Simulation summary

At the PBE level, a 2D sheet of GeScSbTe₄ (remark: doubtful) shows an ionization potential (IP) of 3.52 eV.
At the PBE level, alpha′-NaV₂O₅ (relaxed from the Pmn2_1 phase) shows a maximum local spin moment of 0.628 Bohr magnetons.
According to PBE, thallium gallium arsenide (TlGaAs₂) (P4/mmm) has a volume of 23.9 A^3/atom.
According to optB88-vdW, kyanite (Al₂SiO₅) (P-1) (remark: doubtful: it includes the strain energy of another functional's geometry) has a heat of formation of -3.17 eV atom⁻¹. As measured, it has a formation enthalpy of -2591.7 kJ/mol, or -3.3577 eV/atom (kyanite, 298.15 K).
According to HSE06, a 2D sheet of VSeTe has a maximum local spin moment of 1.376 Bohr magnetons.
At the PET-OMat-S (machine-learned potential) level, manganese cadmium zinc oxide (MnCd₂Zn₃O₆) (P3m1) shows a K0 of 106 GPa.
At the optB86b-vdW level, r-BN (R3m) (remark: without LO-TO splitting) shows a top zone-centre optical mode of 1341 cm^-1. When it is measured, the highest zone-centre phonon is 1366 cm⁻¹ (rhombohedral, ABC stacking, powder, Raman spectroscopy).
According to PET-OMAD-S (machine-learned potential), wurtzite SnC (P6₃mc) has a volume of 15.9 A^3/atom.
According to PET-OMat-S (machine-learned potential), ordered Sn₀.₅Ge₀.₁₂₅Si₀.₃₇₅ (R3m) ((0001) in-plane biaxial strain of -1%) has a volume of 28.0 A^3/atom.
According to PBEsol, Cu2InAlO4 (P-3m1) has a second-order elastic constant C33 of 449.8 GPa and a second-order elastic constant C44 of 24.11 GPa.
According to PBE, yttrium gallium nitride (YGaN₂) (P-4m2) (+0.75% uniaxial deformation along [001]) has a volume of 15.0 A^3/atom.
According to WC, TiSiC₂ (R3m) ((0001) in-plane biaxial strain of +1%) has a mh* (harmonic average over directions) of 1.360 m₀.
At the PET-MAD-S 1.6 (machine-learned potential) level, GePb₅C₂ (R3m) shows a lowest ω_opt(Γ) (< 0 if imaginary) of 12.31 cm^-1.
According to PBE, Zr₃Si₃N₈ (P-6) has a volume of 13.8 A^3/atom.
According to PBEsol, zinc-blende AlP ((111) in-plane biaxial strain of -1.6%) has a CBM effective mass of 0.32 m₀.
At the PET-MAD-S 1.6 (machine-learned potential) level, Au₂CuSn₃ intermetallic (P6₃/mmc) ((0001) in-plane biaxial strain of -0.75%) shows a strain-induced change in total energy of 1.064 meV atom⁻¹ and a mean biaxial stress (tension positive) of -1.054 GPa.